First-principles data

AgBC4N4 (silver tetracyanoborate) (P-43m), [001] axis strained uniaxially by -0.8%
functional: GGA-PBEsol
V/N: 18 Å³ per atom

TiHf2TaO8 (C222)
functional: r²SCAN
remark: not the ground state
V/N: 13 Å³ per atom

CoFe (Cmme)
functional: MEAM (force field)
V/N: 11 Å³ per atom
expt.: CoFe (Pm-3m): volume 11.66 Å³/atom (diffraction)

Nb4Mn (I4/m)
functional: GGA-PBEsol
V/N: 16 Å³ per atom

1T-moly disulfide, at a pressure of 2 GPa
functional: GFN1-xTB (tight binding)
remark: doubtful: it relaxed to a cell whose proportions differ from the given one's by over 8%
V/N: 17 Å³ per atom
expt.: MoS2 (R3m) at ambient pressure: volume 17.61 Å³/atom (diffraction)

FeCoNi14 (Amm2)
functional: MACE-MPA-0 (machine-learned potential)
V/N: 11 Å³ per atom

CdSbO2F (P2_1/m), [010] axis strained uniaxially by -1%
functional: HSE06+D3
V/N: 16 Å³ per atom

Ca2Au4GaGe3 (P-4m2), at a pressure of 8 GPa
functional: r²SCAN
V/N: 19 Å³ per atom

Sr2IrInO6 (C2/m)
functional: GGA-PBEsol
V/N: 13 Å³ per atom

Zr3S2Se2Te2 (P-3m1), biaxially strained by +1% in the (0001) plane
functional: rev-vdW-DF2
V/N: 26 Å³ per atom

LiH3N3C3Se3Cl (R3m)
functional: MACE-MPA-0 (machine-learned potential)
remark: doubtful: it relaxed to a cell whose proportions differ from the given one's by over 8%
V/N: 20 Å³ per atom

ordered Y2CoIn0.5Ga1.5 (Cm), [010] axis strained uniaxially by +1.5%
functional: GGA-PBEsol
V/N: 20 Å³ per atom

SrAu2GeS4 (I222)
functional: GGA-PBEsol
V/N: 23 Å³ per atom

CaGaSbS (R3m)
functional: GGA-PBEsol
V/N: 30 Å³ per atom

TiFeO3 (R-3c)
functional: r²SCAN
remark: not the ground state
V/N: 11 Å³ per atom
expt.: TiFeO3 (R-3): volume 10.53 Å³/atom (diffraction)

Pb5Sn2Se7 (Immm), Immm order with 29% unlike pairs
functional: SOGGA11
V/N: 28 Å³ per atom